Calculated properties

1. MgAl₂O₄ (No. 160), -3.6% uniaxial strain along [11-20]: HSEsol computed smallest direct gap 6.672 eV, energy relative to the unstrained cell 11.84 meV/atom, uniaxial stress, positive in tension -11.60 GPa
2. CaSnC₂O₆ (No. 148), +3% biaxial strain in the (0001) plane, other dimensions held: DFT-HSE06 computed smallest direct gap 4.981 eV, hole mass (harmonic mean over directions) 2.676 m_e, energy relative to the unstrained cell 12.37 meV/atom, mean in-plane stress, positive in tension 5.108 GPa
3. C₆H₄ClNO (No. 4), at 0.5 GPa: rVV10 (remark: doubtful: it relaxed to a cell whose proportions differ from the given one's by over 8%) computed smallest direct gap 0.592 eV
4. monoclinic Y₂O₃ (No. 12): GW (G0W0@HSE06) computed smallest direct gap 6.414 eV; vs lab value: Y2O3 (Ia-3): band gap = 5.6 eV (approximate value)
5. In₃Al₂Sb₄As (No. 44): B3PW91 computed smallest direct gap 1.091 eV
6. chalcopyrite CdSiP₂, -2.4% uniaxial strain along [110]: r2SCAN0+SOC computed smallest direct gap 2.893 eV; vs lab value: unstrained CdSiP2 (I-42d): smallest direct gap = 2.71 eV (300 K, reflectance spectra)
7. SrAg₂GeS₄ (No. 31), +3% biaxial strain in the (100) plane: SCAN computed smallest direct gap 1.892 eV
8. GaAl2Te3 (C2/m): HSE06+D3 computed smallest direct gap 2.179 eV
9. Rb₂PdO₂ (No. 71): DFT-HSE06 computed smallest direct gap 3.270 eV
10. BiSeI (No. 11), -0.5% biaxial strain in the (100) plane: rev-vdW-DF2 computed smallest direct gap 1.376 eV; vs lab value: BiSeI (Pnma): smallest direct gap = 1.39 eV (film, room-temperature photoluminescence peak)
11. Sr₂AlNbO₆ (No. 225): DFT-HSE06 computed smallest direct gap 4.610 eV
12. Ta₂O₅ (No. 59), +1% uniaxial strain along [100]: DFT-r2SCAN computed smallest direct gap 3.214 eV; vs lab value: unstrained Ta2O5 (Amm2): band gap = 4.0 eV (powder, diffuse reflectance)
13. Mg₂CdZnS₄ (No. 156), +2.4% biaxial strain in the (0001) plane, other dimensions held: LAK computed smallest direct gap 2.716 eV
14. Cd₄HfSiO₈ (No. 10): HSE06@PBE computed smallest direct gap 2.767 eV
15. Sc2O3 (R-3): HSEsol computed smallest direct gap 5.917 eV; vs lab value: Sc2O3 (Ia-3): band gap = 6.0 eV (approximate)
16. In₃AsS₃ (No. 8), -2.25% biaxial strain in the (010) plane, other dimensions held: DFT-HSE06 computed smallest direct gap 1.490 eV, energy relative to the unstrained cell 6.902 meV/atom, mean in-plane stress, positive in tension -1.753 GPa
17. K₄ThSe₄ (No. 12): DFT-PBEsol computed smallest direct gap 2.034 eV
18. Cu₄P₃Te₄ (No. 2): M08-SO computed smallest direct gap 3.276 eV
19. RuSb₄ (No. 20): DFT (LDA) computed smallest direct gap 0.317 eV
20. Cd₄ZnS₅ (No. 160): DFT-HSE06 computed smallest direct gap 2.220 eV
21. C₄O₂Se₄ (No. 14): BEEF-vdW computed smallest direct gap 2.560 eV
22. AuBi₃O₆ (No. 10): DFT-r2SCAN computed smallest direct gap 1.407 eV
23. Pb₃Sn₂SSe₄ (No. 160): DFT-HSE06 computed smallest direct gap 0.351 eV
24. Pb₃SnSeTe₂S (No. 25), -0.8% biaxial strain in the (001) plane: DFT-HSE06 (remark: doubtful: the cells may differ in a second way, such as a distortion that only some of them made, so their differences needn't come from the stated change) computed smallest direct gap 0.412 eV